With LDA, we obtain for tin disulfide (SnS2) in I-42d a ΔE vs. 1T structure of 133.9 meV/atom.

In experiments on unstrained C (diamond, Fd-3m), the smallest direct gap is 7.5 eV (approximate). Calculations on lonsdaleite (carbon) in P63/mmc (biaxially strained by +1.6% in the (0001) plane, cell otherwise fixed) with GW (G₀W₀@PBE) yield a computed lowest direct bandgap of 6.382 eV.

When unstrained BN (hexagonal, AA' stacking, P63/mmc) is measured, the highest zone-centre phonon is 1367 cm⁻¹ (infrared spectroscopy). Calculations on w-BN in P63mc (+3% biaxial strain in the (0001) plane) with PBEsol (remark: without LO-TO splitting) yield a highest optical phonon frequency at Γ of 1083 cm^-1.

Calculations on Zn2Mg2S3Se in P3m1 (+0.8% biaxial strain parallel to (10-10)) with HSE06@PBE yield a computed lowest direct bandgap of 2.931 eV.

Calculations on TiS2 in P63mc with HSE06 yield a computed lowest direct bandgap of 1.056 eV.

Calculations on NiHfSi2 in P4/mmm with PBEsol yield a volumetric mass density of 8.777 g cm⁻³, a mean nearest-neighbour (NN) spacing of 2.678 Å, an a of 3.874 Å, a unit-cell edge length c of 3.698 Å and an average distance from the Hf site to its 12 nearest neighbors of 2.698 Å.

Calculations on GaY4Sb in R-3m with LDA (VWN) yield a density of states within about 0.2 eV of the Fermi energy of 0.981 states/eV per atom.

Calculations on MnGeS2 in C2/m (-1.5% biaxial strain parallel to (001)) with PBE yield a total magnetic moment per atom of 0.00 μB per atom.

Calculations on Ga4ZnCdO8 in F-43m (in the CdZnAl4O8 lattice) with PBE0 yield a computed energy band gap of 5.06 eV.

With LDA, we obtain for MoSeTe in P-3m1 a ΔEf of -0.46 eV atom⁻¹.

Calculations on a two-dimensional structure of copper(II) fluoride (CuF2) (in the AgF2 lattice) with HSEsol yield a total magnetic moment per atom of 0.33 μB per atom.

With r²SCAN+D3(BJ), we obtain for YSc2GaN4 in I4/mmm a bulk modulus K of 201 GPa.

With PBE+D3, we obtain for AlInN2 in P3m1 (+1% biaxial strain parallel to (0001)) a total energy per atom referenced to zero strain of 2.270 meV/atom and a direction-averaged in-plane stress σip (positive for tension) of 2.992 GPa.

With PBEsol, we obtain for ScInNa2O4 in P-3m1 (remark: without LO-TO splitting) a highest optical phonon frequency at Γ of 611 cm^-1.

When unstrained LiC (Immm) is measured, the volume is 11.99 Å³/atom (diffraction). Calculations on LiC in Immm (-2.4% biaxial strain parallel to (001)) with PBEsol yield a volume per atom of 11.0 Å^3/atom.

With PBE+U, we obtain for CdCoMn4O8 in F-43m a total magnetic moment per atom of 0.93 μB per atom.